Simulation summary

[r²SCAN+rVV10] RbLuS2 (R-3m, rhombohedral): static dielectric constant = 10.7
[r2SCAN] TaSeS (P63mc, hexagonal), wavelength: 633, thickness: 200: yellowness b* = -4, chroma C* = 6, share of sunlight that a flat surface absorbs = 65 %, transmittance of daylight through a film 200 nm thick = 2 %, width of the hyperbolic range of photon energy = 0.40 eV, contrast of the reflectance between polarisations at 633 nm = 1 points
[DD-RSH-CAM with spin-orbit coupling] CsMgSb (P63/mmc): computed excess of the least direct gap over the band gap by DD-RSH-CAM = 0.00 eV
[PBEsol] Y2PtAg (Fm-3m, cubic): density = 9.26 g/cm³, states at Fermi level = 0.67 per eV per atom
[r²SCAN+rVV10] Sr3OI3Cl (P21/m, monoclinic): volume = 33.3 Å³ per atom
[r²SCAN+rVV10] BaSrNI (P2/m, monoclinic): volume = 29.1 Å³ per atom
[r2SCAN] wurtzite beryllia (P63mc, hexagonal): magnetic moment = 0.00 μB per atom
[PBE] SnB2O3F2 (P31m, trigonal): computed least direct gap = 4.68 eV
[r2SCAN] Rb2(NO2)Br (Cm, monoclinic): electronic permittivity by r2SCAN = 2.27
[PBE against the same mixture] NaPd3H (Pm-3m, cubic), compare: mixture: energy in PBE above the mixture of its competing phases = 42 meV per atom
[HSE06] BiRhS (P213, cubic): computed least direct gap = 1.31 eV
[r²SCAN+rVV10] NaMo3S3 (C2/m, monoclinic): magnetic moment = 0.00 μB per atom
[phonons alone in r²SCAN, at 300 K] ScBeSi (P63/mmc): mean free path of electrons at 300 K in r2SCAN = 9.5 nm
[r²SCAN+rVV10] Ca3PbSe4 (I4/mmm, tetragonal): density = 5.00 g/cm³, energy above competing phases = 14 meV/atom, cohesive energy = 4.48 eV/atom
[HSE06] RaCa2F6 (Immm, orthorhombic): magnetic moment = 0.00 μB per atom
[r2SCAN] BaIF (barium fluoride iodide) (Pnma, orthorhombic): formation energy = -3.16 eV per atom
[r2SCAN] CsAlO2 (caesium aluminate) (Fd-3m, cubic): density = 4.74 g/cm³
[r²SCAN+rVV10] LiAg4SbO4 (P2/c, monoclinic): volume = 12.8 Å³ per atom
[LDA] MgRhSb (F-43m, cubic): magnetic moment = 0.00 μB per atom
[PET-OMAD, Reuss's bound at 300 K (on a structure that the potential relaxed and DFT didn't)] W4ReP4 (I4/m): Reuss bulk modulus at 300 K by a learned potential = 200 GPa
[r²SCAN+rVV10] cubic tripotassium hexafluoroaluminate: formation energy = -3.46 eV per atom; vs experiment: K3AlF6 (I41/a): formation enthalpy -3326.3 kJ/mol (298 K)
[r2SCAN] CaTh2N2Se2 (R-3m, rhombohedral): magnetic moment = 0.00 μB per atom
[a fit to the RPA's screening (on r²SCAN's bands)] LiAs3O4Cl2 (P1, triclinic): inverse range of the screening = 1.29 Å⁻¹
[isotropic Eliashberg theory in PBEsol] ThBiSb (P4/nmm, tetragonal): superconducting temperature by isotropic Eliashberg theory = 0.0 K
[PBEsol] LiI (P63mc): density = 3.50 g/cm³; vs experiment: LiI (Fm-3m): density 4.06 g/cm³ (activated scintillator)
[vdW-DF-cx] Li4Pt3AuH4 (P4/mmm): magnetic moment = 0.00 μB per atom
[r2SCAN] K3ScV2O8 (P-3m1): volume = 15.2 Å³ per atom; vs experiment: volume 15.36 Å³/atom (293 K, diffraction)
[r²SCAN, averaged at 300 K] Rb4TiO4 (I-4, tetragonal): mean hole mass = 18.07 mₑ
[PBEsol, at 300 K with vibrations] ErMg3 (Fm-3m): volume at 300 K with vibrations by PBEsol = 23.98 Å³ per atom
[r2SCAN] Ge3SeS2 (Pnma, orthorhombic): density = 4.33 g/cm³, energy above competing phases = 44 meV/atom, cohesive energy = 3.58 eV/atom
[r²SCAN+rVV10] SrP2 (P21/m): formation energy = -0.86 eV per atom
[a learned potential, quasi-harmonic to first order, on a structure that the potential relaxed and DFT didn't] Li6AuZn (Pm-3): mean linear thermal expansion at 300 K by a learned potential = 34.0 10⁻⁶/K, mean Grüneisen parameter at 300 K by a learned potential = 1.28, thermal pressure coefficient at 300 K by a learned potential = 2.91 MPa/K, thermal expansion along a at 300 K by a learned potential = 34.0 10⁻⁶/K, thermal expansion along b at 300 K by a learned potential = 34.0 10⁻⁶/K, thermal expansion along c at 300 K by a learned potential = 34.0 10⁻⁶/K